{"formula": "copper indium oxide", "sg": "R3m, no. 160", "case": "(112̄0) face, 6.9 Å film", "xc": "GGA-PBEsol", "electron affinity [eV]": 4.6}
{"formula": "CuPt-ordered Ga₀.₅Al₀.₅As", "case": "(112̄0) face, 6.0 Å film", "xc": "revPBE+D3(BJ)", "ionization potential [eV]": 5.0}
{"formula": "chromic fluoride", "sg": "R3̄c, no. 167", "case": "neutral point defect Crᵢ, 32-atom cell", "xc": "r2SCAN+rVV10", "calculated widest gap near the Fermi level [eV]": 1.038, "calculated gap between filled and empty levels [eV]": 0.000}
{"formula": "wurtzite magnesium telluride", "case": "point defect As(Te), 1 in 18", "xc": "GGA-PBEsol", "lattice constant a [Å]": 4.543, "lattice constant c [Å]": 7.389, "mean distance from the doped site to its 4 nearest neighbours [Å]": 2.575, "change in volume per atom [%]": -1.178}
{"formula": "Ge₃O₉Sb₂", "sg": "P6₃/m, no. 176", "xc": "MACE-MPA-0+D3(BJ) (machine-learned potential)", "volume [Å³ per atom]": 15, "experimental value": "volume 14.83 Å³/atom (diffraction)"}
{"formula": "ordered Mg₀.₅Zn₀.₅O", "sg": "P4̄m2, no. 115", "xc": "PET-MAD-S 1.6 (machine-learned potential)", "volume [Å³ per atom]": 12}
{"formula": "Zr3TaC4", "sg": "R-3m", "xc": "GGA-PBEsol", "density of states within about 0.4 eV of the Fermi level [states/eV per atom]": 0.231}
{"formula": "aluminium nitride", "case": "(110) thin film, about 11 Å thick, with Sc for the outermost Al", "xc": "PW91", "ionization potential [eV]": 3.5}
{"formula": "Al₂C₂TiW₃", "sg": "P3m1, no. 156", "case": "(112̄0) face, 6.0 Å film", "xc": "GGA-PBEsol", "mean distance to the nearest neighbour [Å]": 2.197, "distance between the film's outermost nuclei [Å]": 4.869, "shortest distance between two atoms [Å]": 2.002}
{"formula": "CaAg", "sg": "Cmcm", "case": "(100) surface, 8.1 Å film", "xc": "GGA-PBEsol", "surface energy [J/m²]": 0.8}
{"formula": "Li3LaCSe", "sg": "P3m1", "case": "(11-20) surface, 8.1 Å film", "xc": "HSE06@PBE", "ionization potential [eV]": 3.6}
{"formula": "alumotantite (aluminum orthotantalate)", "case": "(0 1 0) face, 11.3 Å film", "xc": "PET-MAD-S 1.6 (machine-learned potential)", "surface energy [J/m²]": 1.4}
{"formula": "Mo₂W", "sg": "Cmcm, no. 63", "xc": "GGA-PBEsol", "volume [Å³ per atom]": 15}
{"formula": "ordered Ge₀.₃₇₅Si₀.₆₂₅", "sg": "Pmm2, no. 25", "case": "neutral point defect V(Ge) (site 1 of 2), under +1.5% of biaxial strain in the (001) plane, 32-atom cell", "xc": "GGA-PBEsol", "calculated gap between filled and empty levels [eV]": 0.000}
{"formula": "cadmium monosulfide", "sg": "P6₃mc, no. 186", "case": "point defect Se(S) (site 2 of 4), 1 in 24", "xc": "GGA-PBE", "calculated widest gap near the Fermi level [eV]": 1.002, "calculated gap between filled and empty levels [eV]": 1.002, "experimental value": "undoped CdS (sphalerite, F-43m): band gap 2.42 eV (298 K)"}
{"formula": "Fe2Co3Ag3", "sg": "P4mm", "xc": "PET-OMat-S (machine-learned potential)", "bulk modulus [GPa]": 121}
{"formula": "CoFe₂Ni", "sg": "P4/mmm, no. 123", "case": "(1 1 0) face, 4.1 Å film", "xc": "BLYP", "calculated band gap [eV]": 0.0}
{"formula": "niobium oxydiiodide", "sg": "C2, no. 5", "case": "freestanding sheet, 1 layer", "xc": "HSE06@PBE", "calculated smallest direct gap [eV]": 1.837}
{"formula": "zirconium(IV) telluride", "sg": "P3̄m1, no. 164", "case": "under +1.5% of biaxial strain in the (0001) plane", "xc": "LDA", "density of states within about 0.4 eV of the Fermi level [states/eV per atom]": 0.340}
{"formula": "O₅TaV", "sg": "P2₁/m, no. 11", "case": "(0 1 0) face, 7.5 Å film", "xc": "r²SCAN", "mean distance to the nearest neighbour [Å]": 1.759, "distance between the film's outermost nuclei [Å]": 6.199, "shortest distance between two atoms [Å]": 1.592}
{"formula": "Al₃As₅GaIn", "sg": "R3m, no. 160", "case": "point defect Zn(In), 1 in 4", "xc": "RPBE", "remark": "doubtful", "net spin moment of the cell [μB]": 0.379, "largest spin moment on one atom [μB]": 0.032}
{"formula": "SrPt2", "sg": "Fd-3m", "case": "Ba substituting for Sr, 1 in 8", "xc": "rev-vdW-DF2", "remark": "doubtful: it includes the strain energy of another functional's geometry", "substitution energy [eV]": 0.4}
{"formula": "HfRh₃", "sg": "Pm3̄m, no. 221", "xc": "r²SCAN", "lattice constant a [Å]": 3.915, "experimental value": "a = 3.916 Å (Cu3Au type)"}
{"formula": "Ge3N4", "sg": "I-43d", "case": "O substituting for N, 1 in 16", "xc": "GGA-PBEsol", "remark": "doubtful", "substitution energy [eV]": -0.6}
{"formula": "BCuLaO₅Sr", "sg": "P4bm, no. 100", "xc": "GGA-PBE", "remark": "doubtful: it includes the strain energy of another functional's geometry", "energy of formation [eV per atom]": -2.6}
{"formula": "Al₄Cu₃Ni", "sg": "Pmmm, no. 47", "case": "neutral point defect V(Cu) (8-fold site), 32-atom cell", "xc": "r²SCAN", "density of states within about 0.4 eV of the Fermi level [states/eV per atom]": 0.194}
{"formula": "Cd₃SSe₂", "sg": "Cm, no. 8", "xc": "r²SCAN", "lattice constant a [Å]": 15.79, "lattice constant b [Å]": 4.280, "lattice constant c [Å]": 10.18}
{"formula": "Ga₆In₂S₃Se₅", "sg": "P3m1, no. 156", "xc": "PBE+D3(BJ)", "lattice constant a [Å]": 3.762, "lattice constant c [Å]": 31.88}
{"formula": "B2 CoFe", "sg": "Pm3̄m, no. 221", "case": "(1 1 0) face, 4.0 Å film", "xc": "GGA-PBE", "work function [eV]": 4.7}
{"formula": "Ge₂IrNiPd₂", "sg": "P4̄m2, no. 115", "case": "(0 0 1) face, 6.4 Å film", "xc": "r2SCAN+rVV10", "remark": "doubtful: it includes the strain energy of another functional's geometry", "surface energy [J/m²]": 1.6}
{"formula": "Al₃Cu₂Ni", "sg": "P3̄m1, no. 164", "case": "(101̄0) face, 10.7 Å film", "xc": "GGA-PBEsol", "mean distance to the nearest neighbour [Å]": 2.468, "distance between the film's outermost nuclei [Å]": 9.487, "shortest distance between two atoms [Å]": 2.421}
{"formula": "zirconium(IV) silicate", "sg": "P2, no. 3", "xc": "r²SCAN", "volume [Å³ per atom]": 16, "experimental value": "ZrSiO4 (I41/amd): volume 10.93 Å³/atom (diffraction)"}